{"compound": "In2Al2SSe3", "space_group": "Cm", "method": "rVV10", "theoretical band gap [eV]": 0.90}
{"compound": "Al3PAsSb", "space_group": "P3m1", "system": "+2.4% biaxial strain in the (11-20) plane", "method": "MS2", "theoretical band gap [eV]": 0.66}
{"compound": "TiAgZnAl", "space_group": "Pmmm", "method": "LDA", "volume [Å³/atom]": 14.9}
{"compound": "Mg2ScPd3", "space_group": "P4/mmm", "system": "-1.5% strain applied along the [110] axis", "method": "AM05", "remark": "doubtful", "energy relative to the unstrained cell [meV/atom]": 1.574}
{"compound": "ScAgSe2", "space_group": "P-3m1", "lab value": "ScAgSe2 (orthorhombic, AgErSe2 type, P212121): density 5.33 g/cm³ (X-ray density)", "method": "GGA-PBEsol", "lattice constant a [Å]": 3.856, "lattice constant c [Å]": 6.463, "density [g/cm³]": 6.200, "mean distance to the nearest neighbour [Å]": 2.729, "shortest distance from Ag to its first shell of neighbours [Å]": 2.798, "longest distance from Ag to its first shell of neighbours [Å]": 2.798}
{"compound": "La3P2Te", "space_group": "Immm", "method": "AM05", "density of states within about 0.2 eV of the Fermi level [states/eV per atom]": 0.324}
{"compound": "KGaSe2", "space_group": "I4/mcm", "method": "PET-MAD-S 1.6 (machine-learned potential)", "volume [Å³/atom]": 26.3}
{"compound": "AgCu5", "space_group": "P4/mmm", "system": "-1.5% uniaxial strain along [110]", "method": "r²SCAN+SOC", "density of states within about 0.2 eV of the Fermi level [states/eV per atom]": 0.286}
{"compound": "W5Ag", "space_group": "Cmmm", "system": "(001) biaxial strain, ε = +2%", "method": "HSE", "density of states within about 0.2 eV of the Fermi level [states/eV per atom]": 0.628, "energy relative to the unstrained cell [meV/atom]": 18.22, "mean in-plane stress, positive in tension [GPa]": 8.562}
{"compound": "CuMoF6", "space_group": "R-3", "method": "r²SCAN", "remark": "without LO-TO splitting", "highest zone-center phonon [cm-1]": 563}
{"compound": "BaMg2Cu2", "space_group": "I4/mmm", "system": "-0.75% strain applied along the [001] axis", "method": "LDA", "density of states within about 0.2 eV of the Fermi level [states/eV per atom]": 0.563, "energy relative to the unstrained cell [meV/atom]": 0.192, "uniaxial stress, positive in tension [GPa]": -0.251}
{"compound": "Hf3Te2", "space_group": "I4/mmm", "system": "+4.5% [100] uniaxial strain, lateral dimensions fixed", "method": "rev-vdW-DF2", "density of states within about 0.2 eV of the Fermi level [states/eV per atom]": 0.593, "energy relative to the unstrained cell [meV/atom]": 21.29, "uniaxial stress, positive in tension [GPa]": 5.721}
{"compound": "MgTe", "space_group": "F-43m", "system": "+0.8% biaxial strain in the (001) plane", "lab value": "unstrained MgTe (wurtzite, P63mc): density 3.85 g/cm³", "method": "r²SCAN", "density [g/cm³]": 3.723, "mean distance to the nearest neighbour [Å]": 2.803, "shortest distance from Te to its first shell of neighbours [Å]": 2.803, "longest distance from Te to its first shell of neighbours [Å]": 2.803, "strain normal to the (001) plane [%]": -1.072}
{"compound": "CsCaAt3", "space_group": "P6_3/mmc", "method": "PET-MAD-S 1.6 (machine-learned potential)", "shear modulus (Hill average) [GPa]": 6.24, "Young's modulus (Hill average) [GPa]": 15.34, "elastic constant C11 [GPa]": 19.93, "elastic constant C12 [GPa]": 5.20, "elastic constant C13 [GPa]": 2.91, "elastic constant C33 [GPa]": 22.87}
{"compound": "Li2PtIn", "space_group": "F-43m", "method": "HSE", "volume [Å³/atom]": 15.8}
{"compound": "Au", "space_group": "Fm-3m", "system": "+3% strain applied along the [110] axis", "lab value": "unstrained Au (Fm-3m): volume 16.88 Å³/atom (293 K, diffraction)", "method": "AM05", "volume [Å³/atom]": 17.0}
{"compound": "Mn2OSe", "space_group": "P3m1", "system": "under an applied pressure of 1 GPa", "method": "r²SCAN", "density of states within about 0.2 eV of the Fermi level [states/eV per atom]": 0.105, "spin polarisation near the Fermi level [%]": 48.36, "largest spin moment on one atom [μB]": 4.405}
{"compound": "Hf2TiMnAl3", "space_group": "P6mm", "system": "-1% strain applied along the [11-20] axis", "method": "r²SCAN+rVV10", "remark": "doubtful", "theoretical band gap [eV]": 0.00}
{"compound": "MgCu4In", "space_group": "F-43m", "method": "SG4", "remark": "without LO-TO splitting", "highest zone-center phonon [cm-1]": 316}
{"compound": "Lu2ZnC", "space_group": "P63/mmc", "system": "on the lattice of Sc2ZnC", "method": "BEEF-vdW", "theoretical band gap [eV]": 0.00}
{"compound": "Ca3SiO5", "space_group": "P-43m", "lab value": "Ca3SiO5 (Cm): volume 13.36 Å³/atom (diffraction)", "method": "r²SCAN+D4", "volume [Å³/atom]": 13.5}
{"compound": "ZrPtPdZn", "space_group": "F-43m", "method": "rMS-RPBEl", "density of states within about 0.2 eV of the Fermi level [states/eV per atom]": 0.551, "mean Fermi velocity [10⁵ m/s]": 5.325}
{"compound": "CsRbY2O4", "space_group": "P-6m2", "method": "r²SCAN", "static dielectric constant": 14.7}
{"compound": "BeHg2STe2", "space_group": "P3m1", "method": "GGA-PBEsol", "formation energy [eV/atom]": -0.09}